DFT results

Formula & Symmetry & System & Functional & Remark & Volume [Å³ per atom] & measured \\
\hline
CdPb$_4$S$_5$ & I4/mmm & under uniaxial strain of -2% in the [100] direction & DFT (r2SCAN) & - & 26 & - \\
CuMo8 & I4/mmm & +0.5% uniaxial strain along [110] & hybrid DFT (HSE06) & - & 15 & - \\
WNb$_2$Pt & Amm2 & - & BEEF-vdW & - & 17 & - \\
MoPt$_2$ & Immm & -2% (010) biaxial strain & MEAM (force field) & - & 15 & unstrained MoPt2 (Immm): volume 14.77 Å³/atom (diffraction) \\
LaYScGaC & Pmmm & +0.8% (001) biaxial strain & PET-OMat-S (machine-learned potential) & - & 23 & - \\
Zr2Ti2Au & Cmmm & - & PET-OMat-S (machine-learned potential) & - & 20 & - \\
polonium (Po) & P3$_2$21 & - & DFT (LDA) & doubtful: it relaxed to a cell whose proportions differ from the given one's by over 8% & 36 & Po (Pm-3m): volume 37.43 Å³/atom (283 K, diffraction) \\
CsCl-type indium monotelluride & - & 1.5 GPa & hybrid DFT (HSE06) & - & 27 & InTe (Fm-3m) at ambient pressure: volume 29.22 Å³/atom (diffraction) \\